Computed values

Formula	Symmetry	System	Functional	Remark	Result	expt.
GeBiSbTe4	-	sheet, +3% uniaxial strain along a shortest lattice vector	HSE06	-	theoretical direct band gap 1.165 eV	-
ZnCr2O4	#141	+2.25% biaxial strain in the (001) plane	PBEsol	-	average volume per atom 10.3 Å3/atom	unstrained ZnCr2O4 (Fd-3m): volume 10.32 Å³/atom (298 K, diffraction)
GeSi3O8	P3	-0.8% uniaxial strain along [0001]	MACE-MPA-0 (machine-learned potential)	-	average volume per atom 16.7 Å3/atom	-
CuPd2AuSn2	#164	at 7.5 GPa	optB88-vdW	-	density of states N(E) averaged over approximately E_F ± 0.2 eV 0.246 states/eV per atom	-
ordered Ge0.5Si0.5O2	#109	+1% uniaxial strain along [110]	revPBE+D3(BJ)	-	theoretical band gap E_g 2.91 eV	-
Ba2InNbO6	P4/mmm	+2% biaxial strain in the (001) plane	r2SCAN	-	theoretical direct band gap 1.662 eV	-
Fe7Co	#12	+1.5% uniaxial strain along [001]	MACE-MPA-0 (machine-learned potential)	-	average volume per atom 11.9 Å3/atom	-
hcp Fe	-	+3% uniaxial strain along [11-20]	PW91	doubtful	average volume per atom 10.5 Å3/atom	unstrained Fe (Im-3m): volume 11.84 Å³/atom (diffraction)
ordered W0.5Mo0.5O3	#11	-	PBE	doubtful: it includes the strain energy of another functional's geometry	heat of formation -1.99 eV atom⁻¹	-
Sn2Ge2SeTe3	Pm	-0.75% uniaxial strain along [100]	LDA	-	theoretical band gap E_g 0.15 eV	-
Au4InBi	R3	-4.5% biaxial strain in the (0001) plane	rev-vdW-DF2	-	theoretical band gap E_g 0.00 eV	-
CsHgBr3	#194	-	PET-OMat-S (machine-learned potential)	-	average volume per atom 38.4 Å3/atom	CsHgBr3 (P32): volume 37.04 Å³/atom (296 K, diffraction)
Mg2SO	P4/mmm	-	r2SCAN	-	average volume per atom 13.8 Å3/atom	-
PbSrZr2O6	#25	-	PBE	-	density ρ 6.424 g/cc; mean nearest-neighbour (NN) spacing 2.158 angstrom; unit-cell edge length a 4.153 angstrom; b-axis length 8.342 angstrom; unit-cell parameter c 4.277 angstrom; average of the 6 shortest interatomic distances from the Zr site 2.115 angstrom	-
Sb2Se	#129	-	PBE+D3(BJ)	-	heat of formation 0.07 eV atom⁻¹	-
WMo2S6	#8	+0.75% uniaxial strain along [010]	MACE-MPA-0+D3(BJ) (machine-learned potential)	-	energy relative to the unstrained structure 0.840 meV atom⁻¹; stress along the uniaxial loading direction (positive for tension) 2.033 GPa	-
calcite-type VBO3	R-3c	-	PBEsol	without LO-TO splitting	ω_max(Γ) 1186 1/cm	-
Mg3Co3MnO8	#166	-	PBE+U	-	maximum site-projected spin moment 3.130 μB	-
Li8HfO6	R-3	at 9 GPa	HSE06@PBE	-	theoretical band gap E_g 7.49 eV	-
MgCuO2	#31	-	PBEsol	-	density of states N(E) averaged over approximately E_F ± 0.2 eV 0.666 states/eV per atom; spin polarization near the Fermi level -50.08 %; maximum site-projected spin moment 0.473 μB	-
spinel Si3N4	-	-	PBEsol	-	effective mass of electrons 0.38 m₀	Si3N4 (amorphous): electron mass 0.5 m_e (film, approximate value)
ordered InP0.2As0.4Sb0.4	#160	+3% biaxial strain in the (0001) plane	PET-OMat-S (machine-learned potential)	-	average volume per atom 33.1 Å3/atom	-
AlBN2	#51	at 4.5 GPa	HSE06@PBE	-	theoretical direct band gap 3.972 eV	-
V2Se5	I4/mmm	at 4 GPa	revPBE	doubtful: the k-mesh, or the interpolation on it, may be too coarse	density of states N(E) averaged over approximately E_F ± 0.2 eV 0.735 states/eV per atom	-